Simulation summary

compound & space group & system & theory & volume [Å³ per atom] & lab value \\
\hline
SnSrSeO6 & P312, no. 149 & - & PBE0-1/3 & 13.5 & - \\
Al5P2AsBi2 & C2, no. 5 & - & DFT (LDA) & 24.2 & - \\
anhydrite (CaSO4) & Cmcm & - & DFT (LDA) & 12.2 & volume = 12.73 Å³/atom (diffraction) \\
Ru2MoZr3 & P4/mmm, no. 123 & - & DFT (LDA) & 16.9 & - \\
γ-Ni2SiO4 & - & (111) biaxial strain, ε = +1.5% & DFT-r2SCAN & 9.4 & unstrained Ni2SiO4 (Fd-3m): volume = 9.30 Å³/atom (296 K, diffraction) \\
hcp Sc & P63/mmc & - & DFT-PBEsol & 23.6 & volume = 25.00 Å³/atom (diffraction) \\
Ga & R-3m, no. 166 & - & DFT-r2SCAN & 21.7 & Ga (Cmcm): volume = 18.68 Å³/atom (257 K, diffraction) \\
TiZr2S3H3Br3 & Cm, no. 8 & - & PET-OMat-S+D3(BJ) (machine-learned potential) & 16.7 & - \\
TiV2Mo & Fm-3m & - & WC & 14.4 & - \\
CdI2-type SiS2 & P-3m1, no. 164 & - & HSE06+D3(BJ) & 17.2 & SiS2 (I-42d): volume = 21.34 Å³/atom (diffraction) \\
Al5Nb & R-3c, no. 167 & - & PET-OMAD-S (machine-learned potential) & 15.9 & - \\
ordered Hg0.2Zn0.8Te & P3m1, no. 156 & - & MACE-MPA-0 (machine-learned potential) & 31.2 & - \\
VPd2Cu & P4/mmm & - & SevenNet-l3i5 (machine-learned potential) & 14.0 & - \\
BiMg2Li3O6 & C2/m, no. 12 & - & DFT-r2SCAN & 9.9 & - \\
Au2Cs6IBr3 & C2, no. 5 & - & DFT-r2SCAN & 50.4 & - \\
Rb3RhF6 & R-3 & - & DFT (LDA) & 17.2 & - \\
Zr4InScN6 & C2/m, no. 12 & - & HISS & 11.8 & - \\
AuZrGe2 & P4/mmm, no. 123 & - & DFT-r2SCAN & 17.9 & - \\
Sr3PdAs4 & Immm & +1.2% biaxial strain in the (001) plane & SOGGA & 26.5 & - \\
TlRbSb2S4 & C2, no. 5 & - & DFT-PBEsol & 29.3 & - \\
VTa3C4 & Pm-3m, no. 221 & - & HISS & 10.4 & - \\
Ir5Rh3 & P4/mmm & - & HISS & 13.6 & - \\
AuO & P4_2/mmc, no. 131 & - & DFT-HSE06 & 15.1 & - \\
BiSn2SbS5 & R3m, no. 160 & - & r²SCAN+rVV10 & 25.8 & - \\
AgCaO2 & C2/m, no. 12 & - & vdW-DF2 & 14.4 & - \\
Pb4SnTe5 & Immm & - & PET-OMat-S (machine-learned potential) & 35.0 & - \\
RuY2Si & Amm2, no. 38 & - & rev-vdW-DF2 & 21.6 & - \\
1T-TaTe2 & P-3m1, no. 164 & - & r²SCAN+D3(BJ) & 27.2 & TaTe2 (C2/m): volume = 26.32 Å³/atom (diffraction) \\
MgZnO2 & P-6m2 & +3% biaxial strain in the (10-10) plane & DFT-PBEsol & 11.4 & - \\
MoWSe6 & C2/m & - & GFN1-xTB (tight binding) & 20.9 & - \\
MoB3 & R-3m, no. 166 & (0001) biaxial strain, ε = +0.8% & DFT-r2SCAN & 9.2 & - \\
Ga2In3AsP4 & R3m, no. 160 & - & PET-MAD-S 1.6 (machine-learned potential) & 24.0 & - \\